Simulation summary

rSCAN gives rocksalt germanium selenide a mean atomic volume of 22 Å³ per atom. In experiments on GeSe (Pnma), the volume is 22.57 Å³/atom (diffraction).

DFT (PBE) gives Cd₂SeTe (space group R3̄m) a mean atomic volume of 26 Å³ per atom.

DFT (PBEsol) predicts that cubic perovskite strontium cobaltite (space group Pm3̄m) (+1% equibiaxial strain in (001)) has a mean atomic volume of 11 Å³ per atom. Measurements on unstrained SrCoO3 (Pm-3m) find a volume of 11.23 Å³/atom (diffraction).

DFT-LDA gives Ge₃Sb₂Se₃Te₃ (space group C2/m) (+1.6% equibiaxial strain in (001)) a mean atomic volume of 27 Å³ per atom.

SevenNet-0 (machine-learned potential) gives B27 iron monoboride a mean atomic volume of 8 Å³ per atom. In experiments on it, the volume is 8.23 Å³/atom (300 K, diffraction).

DFT-LDA gives As₃Se₂S (space group P3̄m1) (under 20 GPa pressure) a mean atomic volume of 17 Å³ per atom.

SevenNet-0+D3(BJ) (machine-learned potential) gives cadmium iodide (space group R3̄m) a mean atomic volume of 36 Å³ per atom. When CdI2 (P3m1) is measured, the volume is 35.47 Å³/atom (diffraction).

r2SCAN+D4 gives Ga₈P₃NAs₄ (space group R3m) (+0.75% equibiaxial strain in (0001)) a mean atomic volume of 20 Å³ per atom.

r2SCAN meta-GGA gives cobalt hafnium zirconium silicide (Co₆HfZr₂Si₆) (space group C2/m) a mean atomic volume of 13 Å³ per atom.

DFT (PBE) predicts that titanium scandium aluminum oxide (Ti₂ScAlO₆) (space group P4/mmm) has a mean atomic volume of 11 Å³ per atom.

MACE-MPA-0 (machine-learned potential) predicts that InAlN2 (space group P3m1) has a mean atomic volume of 13 Å³ per atom.

DFT-LDA gives the Au-Sn compound Au₃Sn (space group P6̄m2) (under 7.5 GPa pressure) a mean atomic volume of 18 Å³ per atom.

GFN1-xTB (tight binding) gives tungsten molybdenum vanadium sulfide (W₂MoVS₈) (space group Pmm2) a mean atomic volume of 17 Å³ per atom.

DFT (PBE) predicts that the Au-Cu-Sn compound Au₃Cu₃Sn₂ (space group Pm) has a mean atomic volume of 17 Å³ per atom.

r2SCAN meta-GGA gives GeSi₇ (space group C2/m) (-1.5% equibiaxial strain in (010)) a mean atomic volume of 20 Å³ per atom.

SevenNet-l3i5 (machine-learned potential) gives Na₄CaCS (space group P6̄m2) a mean atomic volume of 22 Å³ per atom.

DFT (PBE) predicts that K₄Li₂AsP (space group Amm2) (-3% equibiaxial strain in (001)) has a mean atomic volume of 29 Å³ per atom.

GFN1-xTB (tight binding) predicts that NbMoS3Se (space group P3m1) (-2.4% biaxial strain in the (10-10) plane) has a mean atomic volume of 17 Å³ per atom.

r2SCAN meta-GGA gives CsCl-type CsF (space group Pm-3m) a mean atomic volume of 24 Å³ per atom. Measurements on CsF (Fm-3m) find a volume of 27.11 Å³/atom (diffraction).

DFT (PBEsol) gives niobium carbide (space group P6̄m2) a mean atomic volume of 11 Å³ per atom. In the lab, NbC (Fm-3m) shows a volume of 11.16 Å³/atom (diffraction).

PBE+D3(BJ) gives gray selenium (Se) a mean atomic volume of 24 Å³ per atom. Experiment gives it a volume of 27.10 Å³/atom (diffraction).

PET-OMat-S (machine-learned potential) predicts that RuCo₃GeSi₃ (space group R3) has a mean atomic volume of 12 Å³ per atom.

DFT (PBEsol) predicts that ilmenite-type zinc metatitanate (space group R3̄) (-1.2% equibiaxial strain in (112̄0)) has a mean atomic volume of 10 Å³ per atom.

DFT (PBE) gives iron(III) tantalate (space group P2₁/c) (uniaxial strain ∥ [100]: +1.2%) a mean atomic volume of 11 Å³ per atom.